PBE run on alpha-titanium aluminum carbide 312 finished: lattice parameter a = 3.078 Å, c-axis length = 18.65 Å, D_calc = 4.222 g/cm^3, nearest-neighbor distance averaged over all atoms = 2.235 Å; vs measured: a = 3.07, c = 18.57 Å (MAX phase), density 4.21 g/cm³
PBEsol run on Pb3C2Ge in C2221 finished: volume per atom = 23 A^3/atom
PBE run on TiGeO4 in Pmmm, [100] axis strained uniaxially by +1% finished: CBM effective mass = 0.45 m0
PET-OMAD-S (machine-learned potential) run on AgYCs2Cl6 in Fm-3m, (001) biaxial strain, ε = +1% finished: volume per atom = 30 A^3/atom
PBE run on La2YAlO6 in P-6m2 finished: volume per atom = 15 A^3/atom
PET-OMat-S (machine-learned potential) run on PtRu in P-6m2, (11-20) biaxial strain, ε = +3% finished: energy difference ΔE with respect to the unstrained lattice = 33.39 meV per atom, average in-plane stress (σxx + σyy)/2 (tensile > 0) = 12.26 GPa
rev-vdW-DF2 run on B2NP in P-6m2 finished: min. optical phonon freq. at Γ (imag. as negative) = -207.4 cm⁻¹
LDA run on BaCaHf2O6 in P4mm, P4mm order with 33% unlike pairs finished: volume per atom = 14 A^3/atom
PBEsol run on MoWB4 in R-3m, (10-10) biaxial strain, ε = -1.5% finished: computed VBM–CBM gap = 0.0 eV
r2SCAN run on WMoO6 in P21 (remark: doubtful) finished: CBM effective mass = 0.62 m0
PBEsol run on NbHf4CrN6 in P-3m1, [0001] axis strained uniaxially by +1.2% (remark: doubtful) finished: energy difference ΔE with respect to the unstrained lattice = 1.548 meV per atom
PBEsol run on MnCuO2 in P-1 finished: maximum first-shell bond length around manganese = 1.926 Å
r2SCAN run on ZrSnCa2O6 in Fm-3m, constrained to the Pb2SnZrO6 lattice finished: nearest-neighbor distance averaged over all atoms = 2.219 Å, mean Ca-site bond distance (CN = 12) = 2.910 Å
HSE06@PBE run on ZnGeO2 in Cmc21 finished: computed minimum direct energy gap = 3.025 eV
PBE run on Sb in Pm-3m finished: density of states N(E) averaged over approximately EF ± 0.2 eV = 0.501 states/eV per atom, mean Fermi speed = 15.67 10⁵ m/s
PBE+D3(BJ) run on hexagonal gallium(II) sulfide, (0001) biaxial strain, ε = -2.25% finished: computed minimum direct energy gap = 2.223 eV; vs measured: unstrained GaS (P63/mmc): smallest direct gap 3.05 eV
PET-MAD-S 1.6 (machine-learned potential) run on Al2TaNbO8 in Cm finished: volume per atom = 12 A^3/atom
PBEsol run on InScN2 in P-4m2, on the lattice of GaScN2 (remark: without LO-TO splitting) finished: highest optical phonon frequency at Γ = 704 cm⁻¹
r2SCAN run on Sn3Ge2C in P3m1, -3.6% biaxial strain in the (0001) plane finished: computed VBM–CBM gap = 0.0 eV
PBE+U run on NaNiF3 in Pm-3m (remark: doubtful) finished: min. optical phonon freq. at Γ (imag. as negative) = -32.48 cm⁻¹
PET-MAD-S 1.6 (machine-learned potential) run on HfNb2MoN4 in Cm finished: enthalpy of formation = -1.2 eV per atom
PBE run on TaVSi2 in R-3m finished: density of states N(E) averaged over approximately EF ± 0.2 eV = 0.807 states/eV per atom, mean Fermi speed = 3.455 10⁵ m/s
r2SCAN+D3(BJ) run on SnGeS2Se2 in Pm (remark: doubtful) finished: hole eff. mass (directional harmonic avg.) = 0.588 m0
PET-OMat-S (machine-learned potential) run on TaVC2 in P-6m2, at 3 GPa finished: volume per atom = 10 A^3/atom
PET-OMAD-S (machine-learned potential) run on TiSiC2 in P3m1 finished: volume per atom = 12 A^3/atom
PET-OMAD-S (machine-learned potential) run on Ga6AlN2As5 in Cm finished: min. optical phonon freq. at Γ (imag. as negative) = 55.54 cm⁻¹
PBE run on AlGa3N4 in Cm, (100) biaxial strain, ε = +3% finished: computed VBM–CBM gap = 1.8 eV; vs measured: Al0.25Ga0.75N (alloy, amorphous): optical gap 4.1 eV (film, from transmission cutoff near 300 nm, UV-visible transmission)
PBE run on Al2In2AsSb3 in Pmm2, (100) biaxial strain, ε = -0.8% finished: computed minimum direct energy gap = 0.454 eV
PBE run on TaNbO4 in Cmmm, at 8 GPa finished: density of states N(E) averaged over approximately EF ± 0.2 eV = 0.460 states/eV per atom
PBEsol run on rocksalt hafnium mononitride finished: density of states N(E) averaged over approximately EF ± 0.2 eV = 0.300 states/eV per atom, mean Fermi speed = 11.01 10⁵ m/s, isotropic shear modulus μ (Hill approximation) = 172.0 GPa, Young's modulus (Voigt–Reuss–Hill average) = 431.1 GPa, elastic stiffness coefficient c11 = 648.2 GPa, elastic stiffness coefficient c12 = 112.9 GPa; vs measured: shear modulus 202 GPa (cubic), Young's modulus 411 GPa (rock salt), C11 679 GPa (295 K, neutron scattering), C12 119 GPa (rock salt)
HSE06@PBE run on lithium tantalate in P4/mbm finished: computed VBM–CBM gap = 4.2 eV; vs measured: LiTaO3 (R3c): band gap 4.7 eV
PBE+U run on TiSnPb2O6 in Pmm2 finished: CBM effective mass = 0.56 m0